Computed values

Task: estimate the r²SCAN+rVV10 result for the B3O6Sb(20-1) surface [C2, #5].
Answer: IP 7.82 eV

Q: What does r²SCAN+U give for NiO5Pd2 [C2/m, #12]?
A: The crystallographic density Dx is 6.23 g/cc and the energy above the lowest-energy combination of other phases is 62 meV atom⁻¹.

Q: What does r²SCAN give for Fe5Sc3V [C2/c, #15]?
A: The bulk modulus B is 105 GPa.

Q: What does r²SCAN give for KMnP [P63/mmc]?
A: The maximum local magnetic moment is 4.02 Bohr magnetons, the μ0M is 0.00 T and the ferromagnetic stabilization energy relative to the lowest competing magnetic order is -113 meV per magnetic atom.
As measured, KMnP (P4/nmm) has an ordered moment of 3.96 μB (powder, for Mn, 12 K, neutron diffraction).

Q: What does r²SCAN give for Be2H6Mg [C2/c, #15]?
A: The formation energy is -0.14 eV/atom.

Q: What does r²SCAN give for C2Ta3 [R-3m, #166]?
A: The bulk modulus B is 292 GPa.

Q: What does r²SCAN give for NdO6Sc2Y [P42/nmc, #137] (remark: 4f levels left out)?
A: The calculated band-gap energy is 4.56 eV.

Task: estimate the r²SCAN result for Pd3Au8 [C2/m].
Answer: net magnetic moment μ 0.00 Bohr magnetons per atom

Q: What does r²SCAN+rVV10 give for Au2VSb [P21/m]?
A: The average volume per atom is 18.9 Å³ per atom.

Task: estimate the HSE result for Be4MgN4Zn [R3m, #160].
Answer: calculated minimum direct energy gap 3.83 eV

Task: estimate the r²SCAN+rVV10 result for Ta3Te5 [C2/m, #12].
Answer: crystallographic density Dx 9.22 g/cc, energy above the lowest-energy combination of other phases 9 meV atom⁻¹, atomization energy per atom 5.10 eV/atom and D(EF) 0.32 per eV per atom

Q: What does r²SCAN give for Mn5Si2B [I4/mcm]?
A: The formation energy is -0.29 eV/atom.

Task: estimate the r²SCAN result for Ba3Cd2Sc2P2O5 [I4/mmm].
Answer: crystallographic density Dx 5.64 g/cc, energy above the lowest-energy combination of other phases -6 meV atom⁻¹ and atomization energy per atom 5.16 eV/atom

Task: estimate the r²SCAN result for bismuth trioxide [P-3m1, #164].
Answer: crystallographic density Dx 10.10 g/cc, energy above the lowest-energy combination of other phases 104 meV atom⁻¹ and atomization energy per atom 3.80 eV/atom
When Bi2O3 (P21/c) is measured, the cohesive energy is 1735.6 kJ/mol (298 K, enthalpy of atomisation at 298.15 K). When Bi2O3 (monoclinic, P21/c) is measured, the density is 9200 kg/m³.

Q: What does r²SCANh give for GaLi2MnN4 [I-4, #82]?
A: The net magnetic moment μ is 0.00 Bohr magnetons per atom.

Task: estimate the r²SCAN result for InMgN3Si [P61, #169].
Answer: formation energy -0.86 eV/atom

Task: estimate the r²SCAN result for zinc-blende GeSi.
Answer: average volume per atom 21.3 Å³ per atom

Q: What does r²SCAN give for Ga2N4NiZr [Cm, #8] (remark: the magnetic order is undecided)?
A: The maximum local magnetic moment is 1.47 Bohr magnetons, the μ0M is 0.25 T, the abs(P(EF)) is 100 % and the ferromagnetic stabilization energy relative to the lowest competing magnetic order is 0.0 meV per magnetic atom.

Q: What does r²SCAN+U give for GaVO3 [R3c] (substrate: sapphire(0001))?
A: The in-plane strain ε at the optimal simple epitaxial match with sapphire(0001) is 5.6 %, the lattice-mismatch strain for the best symmetry-conserving match to an α-Al2O3(0001) substrate is 5.6 %, the film strain on (0001) sapphire in the best-matching simple epitaxial relationship with symmetry preserved is 5.6 % and the minimum coincidence cell area A_min on sapphire(0001) for strain up to 2% is 196 Å².

Task: estimate the r²SCAN+rVV10 result for La2Ni2Se5 [C2, #5].
Answer: formation energy -1.39 eV/atom

Q: What does r²SCAN give for Fe3La2MnO12Y2 [P21/c, #14]?
A: The maximum local magnetic moment is 3.79 Bohr magnetons, the μ0M is 0.00 T and the ferromagnetic stabilization energy relative to the lowest competing magnetic order is -154 meV per magnetic atom.

Task: estimate the r²SCAN+U result for CrO7V3 [P-1, #2].
Answer: shear modulus 101 GPa and modulus of elasticity 260 GPa

Q: What does r²SCAN+rVV10 give for AgF2MoO4P [P-1, #2]?
A: The net magnetic moment μ is 0.00 Bohr magnetons per atom.

Q: What does r²SCANh give for Li3Tc4ON7 [P63mc]?
A: The net magnetic moment μ is 0.00 Bohr magnetons per atom.

Q: What does r²SCAN give for Cu2FeHf [P-4m2, #115]?
A: The formation energy is -0.16 eV/atom.

Q: What does r²SCAN give for GaN5SiTi2 [P21/c, #14]?
A: The energy above the lowest-energy combination of other phases is 64 meV atom⁻¹.

Q: What does r²SCAN+U+rVV10 give for B2Be2CoO6 [R-3, #148]?
A: The average volume per atom is 9.0 Å³ per atom.

Q: What does r²SCAN give for B4Cr5 [P-4m2, #115]?
A: The crystallographic density Dx is 6.43 g/cc, the energy above the lowest-energy combination of other phases is 7 meV atom⁻¹, the atomization energy per atom is 5.06 eV/atom and the D(EF) is 0.46 per eV per atom.

Q: What does r²SCAN give for Co8La3Tl2 [P-3m1, #164]?
A: The average volume per atom is 19.4 Å³ per atom.

Task: estimate the r²SCAN+U result for CoGaNbO6 [P2/c, #13].
Answer: maximum local magnetic moment 1.00 Bohr magnetons, μ0M 0.00 T and ferromagnetic stabilization energy relative to the lowest competing magnetic order -10 meV per magnetic atom

Q: What does r²SCAN give for CuLaSiTa [Cmcm, #63]?
A: The average volume per atom is 20.4 Å³ per atom.

Task: estimate the r²SCAN+rVV10 result for ScB3S6 [P-31c].
Answer: net magnetic moment μ 0.00 Bohr magnetons per atom